First-principles data

[r²SCAN] SiS2 (I-42d): ω_max(Γ) without LO-TO splitting = 598 cm^-1, position of the strongest Raman peak between 120 and 400 cm⁻¹ = 384 cm^-1, differential Raman cross-section per unit volume of the most intense peak between 120 and 400 cm⁻¹ = 155.6 10⁻⁹ per cm and steradian, area of the dominant Raman band in the 120–400 cm⁻¹ window normalised to the whole-spectrum area = 33 %, total Raman scattering efficiency in the 120–400 cm⁻¹ range (excluding LO modes) = 329.4 10⁻⁹ per cm and steradian [expt.: SiS2 (bulk chain structure of edge-sharing tetrahedra, Ibam): highest zone-centre phonon = 630 cm⁻¹ (Raman)]
[r²SCAN] M'-yttrium tantalate (P2/c): ω_max(Γ) without LO-TO splitting = 815 cm^-1, position of the strongest Raman peak between 700 and 1400 cm⁻¹ = 815 cm^-1, differential Raman cross-section per unit volume of the most intense peak between 700 and 1400 cm⁻¹ = 202.0 10⁻⁹ per cm and steradian, area of the dominant Raman band in the 700–1400 cm⁻¹ window normalised to the whole-spectrum area = 28 %, total Raman scattering efficiency in the 700–1400 cm⁻¹ range (excluding LO modes) = 202.0 10⁻⁹ per cm and steradian [expt.: highest zone-centre phonon = 818 cm⁻¹ (M' (modified monoclinic), powder, Raman-active modes only, Raman spectroscopy)]
[r²SCAN] LaPd2Cd3 (P6/mmm): ω_max(Γ) without LO-TO splitting = 209 cm^-1, frequency of the lowest-lying optical mode = 46 cm^-1, ν(La) for oscillation in unison with its own images = 72 cm^-1
[r2SCAN+rVV10] Cl6InKTh (P-6): ω_max(Γ) without LO-TO splitting = 262 cm^-1, ν (strongest Raman line) = 262 cm^-1, scattering efficiency S of the strongest band at Raman shifts above 50 cm⁻¹ = 338.5 10⁻⁹ per cm and steradian, strongest-peak-to-total Raman area ratio A_peak/A_total = 29 %, Raman efficiency summed over all non-longitudinal modes above 50 cm⁻¹ = 1171.7 10⁻⁹ per cm and steradian